DFT results

GGA-PBEsol gives GeTeSe4 (Cmmm, No. 65) (at a pressure of 1.5 GPa) a V/N of 25.7 Å3/atom.
r²SCAN gives Cr2CGe MAX phase (P63/mmc) a V/N of 11.0 Å3/atom.
GGA-PBEsol predicts that 3C-silicon carbide (F-43m, No. 216) (uniaxial strain ∥ [001]: -1%) has a V/N of 10.4 Å3/atom. In experiments on unstrained SiC (F-43m), the volume is 10.35 Å³/atom (diffraction).
PBE+D3(BJ) gives InGa2N3 (I-4m2) a V/N of 13.0 Å3/atom.
GGA-PBE predicts that CrFeHfSn2 (P21/c, No. 14) has a V/N of 18.0 Å3/atom.
PET-OMat-S (machine-learned potential) gives NiAgSe2S2 (P2/m, No. 10) a V/N of 19.3 Å3/atom.
GGA-PBEsol gives Cu3TeS3Cl (R3m, No. 160) a V/N of 19.4 Å3/atom. In the lab, it shows a volume of 20.34 Å³/atom (293 K, diffraction).
GGA-PBE gives TaNbCo6 (P4/mmm, No. 123) (uniaxial strain ∥ [001]: +0.8%) a V/N of 12.0 Å3/atom.
GGA-PBE predicts that Ti2NBr (Pmm2) (-0.75% biaxial strain in the (001) plane) has a V/N of 14.1 Å3/atom.
vdW-DF2 gives 2H-tungsten ditelluride (under biaxial strain of -4.5% in the (0001) plane) a V/N of 27.9 Å3/atom.
PET-OMat-S (machine-learned potential) predicts that NbRuN2 (P-6, No. 174) (at a pressure of 3 GPa) has a V/N of 11.1 Å3/atom.
PBE+D3(BJ) predicts that Sb2O5 (Cmcm) has a V/N of 14.0 Å3/atom. In the lab, Sb2O5 (C2/c) shows a volume of 11.37 Å³/atom (diffraction).
MACE-MPA-0 (machine-learned potential) predicts that In4GaAsSb4 (Cm, No. 8) has a V/N of 33.4 Å3/atom.
GGA-PBE predicts that Co3NiSi8 (R-3m, No. 166) (uniaxial strain ∥ [1-100]: -2%) has a V/N of 12.8 Å3/atom.
PW91 predicts that ZrCuPb (P63/mmc, No. 194) has a V/N of 20.0 Å3/atom.
GGA-PBEsol predicts that Sb (Pm-3m) (at 3 GPa) has a V/N of 27.5 Å3/atom. Measurements on Sb (Pm-3m) at ambient pressure find a volume of 31.55 Å³/atom (diffraction).
PBE+D3(BJ) predicts that AgAu2In (F-43m) has a V/N of 18.1 Å3/atom.
Tersoff (force field) predicts that SiGe7 (Pmm2) (-0.5% biaxial strain in the (001) plane) has a V/N of 22.1 Å3/atom.
PBE+D3 predicts that Ga2InAlAs4 (P3m1, No. 156) has a V/N of 25.0 Å3/atom.
PBE+D3(BJ) predicts that Hf2S3Se (P3m1, No. 156) has a V/N of 22.5 Å3/atom.
rigid-ion Morse (force field) predicts that ZrO2 (P42/nmc) (at 4 GPa) (remark: doubtful: this method may have relaxed the cell to another structure than the given one) has a V/N of 10.9 Å3/atom. Experiment gives ZrO2 (P42/nmc) at ambient pressure a volume of 11.16 Å³/atom (diffraction).
GGA-PBEsol gives HfTiGe2Si2 (F222, No. 22) (under biaxial strain of -1.2% in the (001) plane) a V/N of 15.3 Å3/atom.
GGA-PBEsol predicts that InScN2 (P3m1) (+1% biaxial strain in the (0001) plane) has a V/N of 14.9 Å3/atom.
DFT-LDA gives WMo7 (P2/m, No. 10) (under biaxial strain of +1.2% in the (100) plane) a V/N of 15.4 Å3/atom.
PET-MAD-S 1.6 (machine-learned potential) predicts that Mg3ZnO4 (Pm-3m, No. 221) (uniaxial strain ∥ [111]: -1.2%) has a V/N of 9.3 Å3/atom.
GGA-PBEsol predicts that PdAuSn8 (C222) (+0.8% uniaxial strain along [010]) has a V/N of 24.2 Å3/atom.
PET-OMAD-S (machine-learned potential) gives ZrTaSi4 (F222, No. 22) a V/N of 15.2 Å3/atom.
r²SCAN+rVV10 predicts that NbSnS4 (P-6m2) has a V/N of 21.2 Å3/atom.
PBE+D3(BJ) gives HfPd2Te4Se2 (P3m1) a V/N of 23.9 Å3/atom.
SCAN predicts that Ir (iridium) has a V/N of 13.6 Å3/atom. In experiments on Ir (Fm-3m), the volume is 14.15 Å³/atom (diffraction).
revPBE predicts that Au (gold) has a V/N of 18.6 Å3/atom. As measured, it has a volume of 16.96 Å³/atom (diffraction).
GFN1-xTB (tight binding) gives Al5PAs4 (R3m, No. 160) (under biaxial strain of +2% in the (0001) plane) a V/N of 22.2 Å3/atom.